[GGA-PBE] NiW (P4/mmm, #123), -1.2% isotropic strain within the (001) plane (remark: without LO-TO splitting): ω_max(Γ) = 246 cm-1
[PET-OMat-S (machine-learned potential)] AlCu2Pt (R3m, #160) (remark: without LO-TO splitting): ω_max(Γ) = 280 cm-1
[GGA-PBEsol] AlAs3Ga2 (P3m1, #156) (remark: without LO-TO splitting): ω_max(Γ) = 363 cm-1
[GGA-PBEsol] AlSe4V (I-4, #82) (remark: without LO-TO splitting): ω_max(Γ) = 377 cm-1
[PET-OMat-S+D3(BJ) (machine-learned potential)] GeO8Ti3 (P312, #149), -4.5% [0001] uniaxial strain (remark: without LO-TO splitting): ω_max(Γ) = 1046 cm-1
[GGA-PBEsol] α-lithium aluminum oxide, +1.2% isotropic strain within the (0001) plane (remark: without LO-TO splitting): ω_max(Γ) = 699 cm-1
[GGA-PBEsol] Al2Ga3InP6 (P-4m2, #115), -1% isotropic strain within the (110) plane (remark: without LO-TO splitting): ω_max(Γ) = 459 cm-1
[PBEsol+D3(BJ)] Sb2Te3 (antimony(III) telluride) (R-3m, #166), +2% isotropic strain within the (0001) plane (remark: without LO-TO splitting): ω_max(Γ) = 167 cm-1; vs expt.: unstrained Sb2Te3 (rhombohedral, R-3m): highest zone-centre phonon 165 cm⁻¹ (Raman spectroscopy)
[GGA-PBE] BaClNSr (R3m, #160), constrained to the BaSrNBr lattice (remark: without LO-TO splitting): ω_max(Γ) = 356 cm-1
[GGA-PBE] B2NP (R3m, #160), +3% isotropic strain within the (0001) plane (remark: without LO-TO splitting): ω_max(Γ) = 952 cm-1
[MACE-MPA-0 (machine-learned potential)] Br3Cu2Tl (Cmcm, #63) (remark: without LO-TO splitting): ω_max(Γ) = 215 cm-1
[PET-MAD-S 1.6 (machine-learned potential)] ordered Ge0.75Sn0.25 (P3m1, #156) (remark: without LO-TO splitting): ω_max(Γ) = 270 cm-1
[GGA-PBE] ordered Mg0.5Zn0.5Te (R3m, #160) (remark: without LO-TO splitting): ω_max(Γ) = 254 cm-1
[GGA-PBEsol] ordered Mg0.5Hg0.5Te (R3m, #160) (remark: without LO-TO splitting): ω_max(Γ) = 243 cm-1
[GGA-PBEsol] ordered AlP0.5As0.5 (R3m, #160), +0.5% isotropic strain within the (0001) plane (remark: without LO-TO splitting): ω_max(Γ) = 414 cm-1
[MEAM (force field)] hcp aluminum, -1.6% isotropic strain within the (0001) plane (remark: without LO-TO splitting): ω_max(Γ) = 291 cm-1
[GFN1-xTB (tight binding)] C6Si5Zr (P3m1, #156) (remark: without LO-TO splitting): ω_max(Γ) = 833 cm-1
[r²SCAN] hexagonal tungsten carbide (P-6m2, #187) (remark: without LO-TO splitting): ω_max(Γ) = 618 cm-1
[DFT-LDA] MoTe2 (molybdenum ditelluride), isolated sheet, uniaxial ΔL/L0 = +1.6% along the in-plane direction orthogonal to a shortest lattice vector (remark: without LO-TO splitting): ω_max(Γ) = 294 cm-1
[r²SCAN] 8H-ZnS (P63mc) (remark: without LO-TO splitting): ω_max(Γ) = 342 cm-1; vs expt.: ZnS (F-43m): highest zone-centre phonon 276.9 cm⁻¹ (inelastic neutron scattering at room temperature)
[PET-OMat-S (machine-learned potential)] Cr3Pt2Re3 (Amm2, #38) (remark: without LO-TO splitting): ω_max(Γ) = 255 cm-1
[GGA-PBE] ordered Cs0.5K0.5Au (P4/mmm, #123) (remark: without LO-TO splitting): ω_max(Γ) = 115 cm-1
[GGA-PBE] ZrO2 (zirconium dioxide) (P42/nmc, #137), [001]–[100] shear strain: +1.5% (remark: without LO-TO splitting): ω_max(Γ) = 622 cm-1; vs expt.: unstrained ZrO2 (tetragonal, P42/nmc): highest zone-centre phonon 648 cm⁻¹ (powder, Raman spectroscopy)
[GGA-PBEsol] HfO4Sn (I41/amd, #141) (remark: without LO-TO splitting): ω_max(Γ) = 838 cm-1
[GGA-PBEsol] Cr2Tl (I4/mmm, #139) (remark: without LO-TO splitting): ω_max(Γ) = 333 cm-1
[GGA-PBEsol] ordered Sn0.125Si0.875 (R3, #146), 1.5 GPa (remark: without LO-TO splitting): ω_max(Γ) = 485 cm-1
[MACE-MPA-0 (machine-learned potential)] Co3Cu4Ni (P4/mmm, #123) (remark: without LO-TO splitting): ω_max(Γ) = 249 cm-1
[GGA-PBEsol] CdSnAs2 (cadmium tin arsenide) (I-42d, #122), constrained to the CdGeAs2 lattice (remark: without LO-TO splitting): ω_max(Γ) = 260 cm-1
[GGA-PBEsol] Co2NiRuSi8 (Pmmm, #47) (remark: without LO-TO splitting): ω_max(Γ) = 416 cm-1
[rVV10] AgAl2Co (P4/mmm, #123), +2% [001] uniaxial strain (remark: without LO-TO splitting): ω_max(Γ) = 332 cm-1
[GGA-PBEsol] AsCd2Cl (P3m1, #156), +2% [0001] uniaxial strain (remark: without LO-TO splitting): ω_max(Γ) = 216 cm-1
[MACE-MPA-0+D3(BJ) (machine-learned potential)] CsAu3Se2 (P-3m1), -2.25% biaxial strain in the (10-10) plane (remark: without LO-TO splitting): ω_max(Γ) = 234 cm-1